Formula	Space group	System	Method	Remark	Calculated electronic band gap [eV]	measured
monoclinic zirconium oxide	-	(010) face, 10.4 Å slab	GGA-PBE	doubtful: the cell's symmetry or starting geometry may have kept it from a lower structure	1.95	bulk ZrO2 (P21/c): band gap 5.5 eV
zirconium nitride (Zr2N)	P42/mnm	(001) face, 6.6 Å slab	r2SCAN meta-GGA	-	0.00	-
Cd2Sn4S3Se3	P2/m	-	SCAN	doubtful: so small a gap may close between the k-points	0.08	-
HfOS	P213	-	PBE0@PBE	-	4.80	-
WAl5	P6322	-	GGA-PBE	-	0.00	-
Ti3CN2	C2/c	-	GGA-PBEsol	-	0.00	-
titanium orthosilicate	P2	-	WC	-	3.88	-
InSbSTe2	R3m	ultrathin sheet, number of layers: 2	PBE+D3	-	0.45	-
rutile-type silicon dioxide	-	(001) face, 6.7 Å slab	HSE06@PBE	-	4.36	bulk SiO2 (P42/mnm): optical gap 8.75 eV (single crystal, 290 K, optical absorption threshold)
Sc5AlIn2N8	P2	-	GGA-PBE	-	1.35	-
molybdenum tungsten silicide (Mo3WSi8)	Immm	(010) face, 7.9 Å slab	r2SCAN meta-GGA	-	0.00	-
MgCdZn3Se5	Imm2	(100) surface, 4.1 Å film	r2SCAN meta-GGA	-	2.63	-